Calculated properties

Al7As4Sb3 (R3m) by MACE-MPA-0+D3(BJ) (machine-learned potential) -> G_Hill 28.80 GPa, Hill-averaged Young's modulus 76.38 GPa, stiffness matrix element C11 116.0 GPa, stiffness matrix element C12 51.02 GPa, stiffness matrix element C13 48.58 GPa, stiffness matrix element C33 130.7 GPa
Rb3CrBr6 (I4/mmm), at a pressure of 8 GPa by AM05 -> calculated electronic band gap 1.12 eV
Nb3MoN4 (Pmm2), +4.5% uniaxial strain along [010], other dimensions held by LAK -> calculated electronic band gap 0.00 eV
CoMnAs2 (Pmn21), at a pressure of 16 GPa by GGA-PBEsol -> DOS near EF (about ±0.2 eV) 0.742 states/eV per atom, spin polarization near EF -52.91 %, highest spin moment of any atom 0.936 Bohr magnetons
zinc-blende CdS, (001)-plane biaxial strain: -0.5% by r²SCAN+D3(BJ) -> volume 24.9 Å³ per atom; vs experimental value: unstrained CdS (F-43m): volume = 24.81 Å³/atom (diffraction)
Na2Li2TeSe3 (P3m1), at a pressure of 1 GPa by HSE -> calculated electronic band gap 0.85 eV
MoNbRu2 (P4/mmm) by PET-MAD-S 1.6 (machine-learned potential) -> lowest q = 0 optical phonon frequency ν_opt (minus sign if imaginary) 89.21 cm⁻¹
Fe2PtNi (Pmmm) by PET-OMat-S (machine-learned potential) -> formation energy from the elements -0.15 eV atom⁻¹
Nb4CN3 (P3m1) by PET-MAD-S 1.6 (machine-learned potential) -> bulk modulus 211 GPa
AlGaPAs (Pmc21), shear strain of +1.2% between the [001] and [010] directions by GGA-PBEsol -> average electron effective mass 0.23 m_e
Ag (Fm-3m) by r²SCAN -> stiffness matrix element C44 44.95 GPa, ν (Hill average) 0.370, longitudinal wave velocity of the polycrystalline aggregate 3.711 km/s, transverse elastic wave velocity in the polycrystal 1.684 km/s, ΘD (elastic) 218.6 K; vs experimental value: C44 = 46.1 GPa (single crystal), Poisson's ratio = 0.37 (polycrystal, 295 K), longitudinal speed of sound = 3.7 km/s, transverse speed of sound = 1.61 km/s (298 K), Debye temperature = 215 K (fcc, 298 K)
Cd4GeS3Te2 (I4mm) by DFT-LDA -> volume 23.0 Å³ per atom
Tl3VF8 (Cmcm) by PBE+U -> formation energy from the elements -2.49 eV atom⁻¹
CdHgAsBr (R3m), -3.6% axial strain in the [0001] direction by GGA-PBEsol -> average transverse strain 0.747 %
LaTaP2Cl2 (R-3m), at a pressure of 2 GPa by GGA-PBEsol -> calculated electronic band gap 0.00 eV
WMoS4 (P-6m2), (0001) plane strained biaxially by +2%, remaining dimensions unchanged by PBE+D3(BJ) -> static dielectric constant ε0 12.4